DFT results

[HSE06] rhombohedral Pb4 Se5 Sn1(010) surface (space group No. 166), 4.3 Å film: calculated energy band gap = 1.91 eV
[PET-OMat-S (machine-learned potential)] orthorhombic Al4 As3 P1 (space group No. 25), neutral P-on-Al antisite (next to 4 As), 32-atom cell, from the pure elements: formation energy = 2.57 eV
[HSE06@PBE] orthorhombic Mg1 Se1 Te2 Zn2(010) surface (space group No. 44), 6.4 Å film: CBM depth below vacuum = 3.43 eV
[PBE] Ge1 S2 Sn1, isolated sheet: IP = 4.93 eV
[PBE] monoclinic Ag2 Cl5 Na3 (space group No. 12): electron effective mass = 0.38 mₑ
[r²SCAN] GeSiO4 (space group Cmmm): calculated minimum direct band gap = 3.338 eV
[LDA] hexagonal Mo1 S1 Se1 (space group No. 187), neutral S-on-Mo antisite (next to 6 Se), 24-atom cell: calculated gap between the highest occupied and lowest unoccupied levels = 0.000 eV
[LDA] tetragonal Ni2 Sc2 Sn1 (space group No. 127): lattice parameter a = 6.992 Å, c = 3.247 Å, mass density = 6.821 g/cm3, mean nearest-neighbor separation = 2.581 Å, smallest interatomic separation = 2.461 Å [experimental value: a = 7.093, c = 3.38 Å (diffraction)]
[PBEsol] orthorhombic In1 N4 Y3 (space group No. 47): calculated largest spacing between adjacent energy levels near the Fermi level = 0.722 eV, calculated gap between the highest occupied and lowest unoccupied levels = 0.722 eV
[HSE06] Pb4S3Se (space group R-3m): calculated largest spacing between adjacent energy levels near the Fermi level = 0.749 eV, calculated gap between the highest occupied and lowest unoccupied levels = 0.749 eV
[r²SCAN] cubic Th3 Y1 (space group No. 221), La atom occupying a Th lattice site, 1 in 24: lattice parameter a = 5.068 Å, ⟨d_NN⟩ (dopant site, 12-fold coordination) = 3.618 Å, relative change in volume per atom = 0.393 %
[LDA] monoclinic Bi3 S2 Sb1 Te4(010) surface (space group No. 8), 6.3 Å film: CBM depth below vacuum = 4.54 eV